Simulation summary

cubic LiPb₂O₆I [Fm3̄m], +3% (111) biaxial strain / TPSS / electron effective mass: 0.82 m0
rhombohedral In₂CTe [R3m], +2% (0001) biaxial strain / r²SCAN+rVV10 / electronic DOS in a window of about ±0.2 eV centered on the Fermi energy: 0.011 states/eV per atom
rhombohedral SiGe [R3̄m] / GW (G0W0@PBE) / calculated band-gap energy: 0.93 eV [observed: Si0.5Ge0.5 (alloy, amorphous): optical gap = 1.45 eV (film, hydrogenated a-Si,Ge:H, about 50 at.% Ge, glow discharge, Tauc plot)]
monoclinic Pb₂Sn₈Se₅Te₅ [Cm] / r2SCAN meta-GGA / minimum first-shell coordination distance d_min of Se: 2.785 Å / maximum first-shell Se–neighbour separation r_max: 3.536 Å
monoclinic Hf₂ZrGeO₈ [Cm], cell parameters taken from Hf₂TiGeO₈ / r2SCAN meta-GGA / mean distance to the closest neighbouring atom: 1.897 Å / Zr-site bond length averaged over the 6 nearest neighbours: 2.089 Å
tetragonal Hf₃TiN₄ [I4/mmm], -1.2% (001) biaxial strain / DFT (PBE) / out-of-plane strain ε_⊥ for the (001) orientation: 0.483 %
TiTaCo2 [P4/mmm] / WC / electronic DOS in a window of about ±0.2 eV centered on the Fermi energy: 0.858 states/eV per atom / mean Fermi speed: 2.732 10⁵ m/s
SnGeO4 [I41md], +3% biaxial strain in the (001) plane, other dimensions held / rigid-ion Morse (force field) / strain energy: 28.09 meV atom⁻¹ / average in-plane stress (tensile positive): 12.72 GPa
trigonal CdHgZn₂Se₄ [P3m1], ordered P3m1 structure with 30% unlike-atom pairs / RPBE+D3 (remark: doubtful: it includes the strain energy of another functional's geometry) / ΔE relative to the P3m1 ordered structure (20% unlike pairs): 0.131 meV atom⁻¹
trigonal Mo₂Co₂NiSi₄ [P3m1], -3% (0001) biaxial strain / PET-MAD-S 1.6 (machine-learned potential) / strain energy: 29.00 meV atom⁻¹ / average in-plane stress (tensile positive): -11.59 GPa
Cd4SeTe3 [C2/m] / DFT-LDA / volume: 24.7 Å³/atom
zinc blende HfN / RPBE / volume: 15.1 Å³/atom [observed: HfN (Fm-3m): volume = 11.53 Å³/atom (diffraction)]